Simulation summary

trigonal InGaN2 (space group P3m1), (11-20) face, 5.0 Å film; HSE06@PBE; ionization potential: 6.12 eV
orthorhombic Cd2HgS3 (space group Cmc2_1); DFT (PBE); calculated electronic band gap: 0.56 eV
Fe3Pt3Sb2As (space group P-6); MACE-MPA-0 (machine-learned potential) (remark: doubtful: it relaxed to a cell whose proportions differ from the given one's by over 8%); E_form: 0.06 eV atom⁻¹
monoclinic Li3Ga2AlO6 (space group C2/m), (1 0 0) face, 12.9 Å film; HSE06@PBE; calculated minimum direct band gap: 3.901 eV
cubic BaPtP (space group P2_13); DFT (PBEsol); DOS within ~0.4 eV of EF: 0.398 states/eV per atom
Al, (111) surface slab, about 9 Å thick; DFT (PBEsol); calculated electronic band gap: 0.00 eV
rhombohedral ScCl3 (space group R-3), selenium replacing chlorine, under +1.5% of biaxial strain in the (0001) plane, 1 in 24; r2SCANh; calculated energy gap between occupied and unoccupied states: 2.091 eV; cell spin magnetic moment: 1 μB; highest spin moment of any atom: 0.570 μB
rhombohedral Cs2BrCl (space group R-3m), (11-20) face, 5.0 Å film; DFT (PBE); CBM depth below vacuum: 1.32 eV
trigonal InAlN2 (space group P3m1), neutral nitrogen-site vacancy (next to 3 Al and 1 In), 36-atom cell; DFT (PBEsol) (remark: doubtful); cell spin magnetic moment: 0.389 μB; highest spin moment of any atom: 0.011 μB
monoclinic Ag4GeCS6 (space group Cm), (0 1 0) face, 5.9 Å film; SevenNet-0 (machine-learned potential); surface energy: 0.06 J m⁻²
SnSSe (space group C2/m), sheet, 2 layers; HSE06 hybrid DFT; calculated electronic band gap: 1.53 eV [experiment: SnSSe (alloy, P-3m1): band gap 1.59 eV (nanostructure, diffuse reflectance)]
B2 CoFe (space group Pm-3m), (1 1 0) face, 11.9 Å film; DFT (PBE) (remark: doubtful: it includes the strain energy of another functional's geometry); surface energy: 2.59 J m⁻²
monoclinic In2SSe2 (space group Cm), 2D slab, 1 layer; DFT-LDA (remark: doubtful: it includes the strain energy of another functional's geometry); E_form: -0.49 eV atom⁻¹
rock-salt NaCl, (1 1 0) face, 7.9 Å film; HSE06@PBE; ionization potential: 7.34 eV [experiment: NaCl (Fm-3m): ionisation energy 8.54 eV (photoelectric threshold)]
gudmundite (FeSbS), (0 1 0) face, 11.7 Å film; DFT (PBEsol) (remark: doubtful); CBM depth below vacuum: 4.67 eV
Ge4SeS3 (space group Cm); DFT (PBE); unit cell dimension a: 11.23 Å; b-axis length: 7.693 Å; unit cell dimension c: 4.040 Å